Simulation summary

SCAN+rVV10 predicts that tetragonal silver aluminum titanium selenide AgAlTiSe4 (space group #82) has a m_e* of 1.00 m0. SevenNet-0 (machine-learned potential) gives trigonal yttrium indium lead chloride YInPbCl6 (space group #149) a cell volume per atom of 34.8 Å^3/atom. rVV10 gives trigonal vanadium tin platinum selenide VSn2PtSe8 (space group #156) (+1.6% uniaxial strain parallel to [0001]) an electronic DOS in a window of about ±0.4 eV centered on the Fermi energy of 0.376 states/eV per atom, a spin polarisation in the vicinity of the Fermi level of 57.32 % and a largest atomic spin magnetic moment of 1.515 μB. LDA gives Al2TeO6 (space group P-31m) a directionally averaged hole effective mass (harmonic mean) of 0.920 m0. PET-OMAD-S (machine-learned potential) predicts that orthorhombic LaTiO3 (space group #62) (-0.8% uniaxial strain parallel to [001]) has a cell volume per atom of 12.3 Å^3/atom. In the lab, unstrained LaTiO3 (Pnma) shows a volume of 12.52 Å³/atom (diffraction). TM gives rhombohedral plutonium oxide PuO (space group #166) a largest atomic spin magnetic moment of 4.839 μB. HISS gives trigonal Ga2NSb (space group #156) a calculated VBM–CBM gap of 0.00 eV. PET-MAD-S 1.6 (machine-learned potential) gives orthorhombic Ba-Ag-Au-In compound Ba2AgAuIn (space group #44) a bulk modulus of 35 GPa. r2SCAN gives BaFeRhO6 (space group P312) (remark: doubtful) a formation energy of -1.51 eV atom⁻¹. r2SCAN gives D019 Ti3Sn ((0001)-plane biaxial strain: -2%) a cell volume per atom of 17.4 Å^3/atom. EAM (force field) gives Fe4CuPd2Ni (space group P4/mmm) a single-crystal elastic constant C44 of 73.90 GPa, a Hill-averaged Poisson ratio of 0.360, an isotropic aggregate V_P of 4.671 km/s, a polycrystalline transverse sound velocity of 2.183 km/s and a Debye temperature (elastic) of 314.6 K. r2SCAN+rVV10 predicts that tetragonal lead sulfide PbS (space group #139) has a formation energy of -0.72 eV atom⁻¹. Measurements on PbS (Fm-3m) find a formation enthalpy of -100.4 kJ/mol (298 K). PET-OMAD-S (machine-learned potential) predicts that monoclinic Ti-Pd-Zn compound TiPdZn6 (space group #12) has a formation energy of -0.23 eV atom⁻¹. HSE12s gives rhombohedral Sc-Pd-Ga compound ScPd2Ga4 (space group #166) (+2% uniaxial strain parallel to [11-20]) an electronic DOS in a window of about ±0.2 eV centered on the Fermi energy of 0.284 states/eV per atom, a strain energy E_s of 2.110 meV/atom and a uniaxial normal stress (compression negative) of 2.097 GPa. MACE-MPA-0 (machine-learned potential) gives tetragonal barium strontium titanium oxide Ba3SrTi4O10 (space group #139) a lowest optical phonon frequency at Γ (imaginary shown as negative) of 47.69 cm^-1. MACE-MPA-0 (machine-learned potential) gives monoclinic titanium selenide Ti3Se4 (space group #12) (pressurized to 4 GPa) a cell volume per atom of 18.9 Å^3/atom.